Simulation summary

anatase titanium(IV) oxide ((001) biaxial strain, ε = +3%) was studied in DFT (r2SCAN), where its energy relative to the unstrained cell equals 19.33 meV/atom and its mean in-plane stress, positive in tension equals 9.104 GPa.
An atomically thin sheet of S4SbSnY was studied in DFT (r2SCAN) (remark: doubtful: differences from other cells or methods may come from unequal k-meshes, smearings or other settings), where its mean electron effective mass equals 0.72 m_e.
Within DFT (PBE), an atomically thin sheet of BiGeInTe4 (uniaxial strain εxx = -1.2%, x ∥ shortest lattice vector) (remark: doubtful: the cells may differ in a second way, such as a distortion that only some of them made, so their differences needn't come from the stated change) is found to have an energy relative to the unstrained cell of -0.435 meV/atom and a uniaxial stress, positive in tension of -0.266 N/m.
fluorite-type cobalt disilicide [Fm-3m] was studied in rSCAN, where its lowest optical phonon at the zone centre (negative if imaginary) equals 337.9 cm⁻¹.
Al3Cu3Ni2 [P-6m2] was studied in DFT (PBE), where its density of states within about 0.2 eV of the Fermi level equals 0.491 states/eV per atom.
Within DFT (PBEsol), H2MnFeO4 [Pmc21] (-1.5% uniaxial strain along [010]) is found to have a density of states within about 0.4 eV of the Fermi level of 0.405 states/eV per atom, a spin polarisation near the Fermi level of -52.27 %, a largest spin moment on one atom of 3.473 μB, an energy relative to the unstrained cell of 1.053 meV/atom and a uniaxial stress, positive in tension of -2.370 GPa.
monoclinic BiO3Sr was studied in MACE-MPA-0 (machine-learned potential), where its volume equals 16.0 Å³/atom. In experiments on BiO3Sr (P21/c), the volume is 15.38 Å³/atom (diffraction).
O7Sc3Ta [C2221] ((001) biaxial strain, ε = +2%) was studied in DFT (PBEsol), where its calculated band gap equals 3.39 eV.
AuRhSn2 [P-3m1] was studied in DFT (PBE), where its bulk modulus equals 103 GPa.
O9PbSr2Ti3 [P4/mmm] was studied in DFT (PBE), where its mean electron effective mass equals 0.63 m_e.
Within DFT (LDA), ordered In0.75Ga0.25S [P3m1] is found to have a mean electron effective mass of 0.12 m_e.
Within DFT (PBE), N2VW [P63/mmc] (+2.4% uniaxial strain parallel to [11-20]) is found to have a density of states within about 0.2 eV of the Fermi level of 0.288 states/eV per atom, an energy relative to the unstrained cell of 9.313 meV/atom and a uniaxial stress, positive in tension of 13.20 GPa.
CdF2 [Fm-3m] (on the lattice of HgF2) was studied in DFT (PBE), where its mean distance to the nearest neighbour equals 2.447 Å and its mean distance from the Cd site to its 8 nearest neighbours equals 2.447 Å.
zincblende cadmium(II) telluride (shear strain of +1.5% between the [110] and [001] directions) was studied in DFT (PBEsol), where its energy relative to the unstrained cell equals 0.459 meV/atom and its shear stress equals 0.296 GPa.
Within DFT (PBEsol), TiVO4 [Pmmm] (-1.5% biaxial strain in the (001) plane) is found to have a net magnetic moment of 0.17 μB/atom.
Co2Fe2NiPd [Cm] was studied in DFT (LDA), where its net magnetic moment equals 1.56 μB/atom.